{"compound": "Ga2SiN3", "space_group": "Cm, monoclinic", "method": "r2SCAN", "total magnetic moment per atom [μB per atom]": 0.00}
{"compound": "CaZr5C3", "space_group": "C2/m", "method": "r2SCAN", "remark": "the magnetic order is undecided", "total magnetic moment per atom [μB per atom]": 0.01}
{"compound": "ScZr3N5", "space_group": "C2/m", "method": "r2SCAN", "total magnetic moment per atom [μB per atom]": 0.00}
{"compound": "MgTa2O5", "space_group": "Pca21", "method": "r2SCAN", "total magnetic moment per atom [μB per atom]": 0.00}
{"compound": "GaTiSbO6", "space_group": "P42nm, tetragonal", "method": "r²SCAN+rVV10", "total magnetic moment per atom [μB per atom]": 0.00}
{"compound": "V2S3", "space_group": "C2/c, monoclinic", "method": "r2SCAN", "total magnetic moment per atom [μB per atom]": 0.80}
{"compound": "Fe2Ga3Al5", "space_group": "R-3m", "method": "r2SCAN", "total magnetic moment per atom [μB per atom]": 0.37}
{"compound": "C3Sb4", "space_group": "P-1, triclinic", "method": "r²SCAN+rVV10", "total magnetic moment per atom [μB per atom]": 0.00}
{"compound": "Fe8NiPt7", "space_group": "P4/mmm", "method": "r2SCAN", "total magnetic moment per atom [μB per atom]": 1.78}
{"compound": "CuIn2GaO5", "space_group": "P-6m2, hexagonal", "method": "r2SCAN", "total magnetic moment per atom [μB per atom]": 0.00}
{"compound": "Zr4TaNbN6", "space_group": "P-6m2, hexagonal", "method": "r2SCAN", "total magnetic moment per atom [μB per atom]": 0.00}
{"compound": "MoS", "space_group": "P63/m", "method": "r²SCAN+rVV10", "total magnetic moment per atom [μB per atom]": 0.00}
{"compound": "alpha-Na2PtO3", "method": "r2SCAN", "total magnetic moment per atom [μB per atom]": 0.00}
{"compound": "TiGe2O6", "space_group": "C2/c, monoclinic", "method": "r2SCAN", "total magnetic moment per atom [μB per atom]": 0.00}
{"compound": "Ag2MnV3S8", "space_group": "P213", "method": "r²SCAN+rVV10", "total magnetic moment per atom [μB per atom]": 0.57}
{"compound": "CuNi3O6", "space_group": "Cmmm, orthorhombic", "method": "r2SCAN", "total magnetic moment per atom [μB per atom]": 0.10}
{"compound": "Cr3Ti2S6", "space_group": "R-3", "method": "r2SCAN", "total magnetic moment per atom [μB per atom]": 1.02}
{"compound": "P2Se3", "space_group": "P21/c, monoclinic", "method": "r²SCAN+rVV10", "total magnetic moment per atom [μB per atom]": 0.00}
{"compound": "FeBeSi2", "space_group": "Fm-3m, cubic", "method": "r2SCAN", "total magnetic moment per atom [μB per atom]": 0.00}
{"compound": "Co2Mo5N8", "space_group": "P2/c, monoclinic", "method": "r2SCAN", "total magnetic moment per atom [μB per atom]": 0.00}
{"compound": "Ta3N2", "space_group": "R-3c, rhombohedral", "method": "r2SCAN", "total magnetic moment per atom [μB per atom]": 0.00}
{"compound": "Lu2RuO6", "space_group": "Pbca, orthorhombic", "method": "r2SCAN", "total magnetic moment per atom [μB per atom]": 0.00}
{"compound": "ZnBe2N2", "space_group": "R3m, rhombohedral", "method": "r2SCAN", "total magnetic moment per atom [μB per atom]": 0.00}
{"compound": "Ca3ZrO5", "space_group": "C2/m, monoclinic", "method": "r2SCAN", "total magnetic moment per atom [μB per atom]": 0.00}
{"compound": "Mn2CoAl", "space_group": "F-43m, cubic", "method": "r2SCAN", "total magnetic moment per atom [μB per atom]": 0.49, "experimental value": "net moment = 0.482 μB/atom (on a polycrystal)"}
{"compound": "zinc-blende TlSb", "method": "r²SCAN+rVV10", "total magnetic moment per atom [μB per atom]": 0.00}
{"compound": "PtSn3O5", "space_group": "P-3m1, trigonal", "method": "r²SCAN+rVV10", "total magnetic moment per atom [μB per atom]": 0.00}
{"compound": "NiF2", "space_group": "Pbcn, orthorhombic", "method": "r²SCAN+U", "total magnetic moment per atom [μB per atom]": 0.00}
{"compound": "LaYHfSe5", "space_group": "P21/m, monoclinic", "method": "r²SCAN+rVV10", "total magnetic moment per atom [μB per atom]": 0.00}
{"compound": "TmTe", "space_group": "Fm-3m, cubic", "method": "r2SCAN", "remark": "4f moments left out", "total magnetic moment per atom [μB per atom]": 0.00}
{"compound": "ScCoNi3As4", "space_group": "P21/c", "method": "r²SCAN+rVV10", "total magnetic moment per atom [μB per atom]": 0.00}
{"compound": "V3ZnN", "space_group": "Cmcm", "method": "r2SCAN", "total magnetic moment per atom [μB per atom]": 0.00}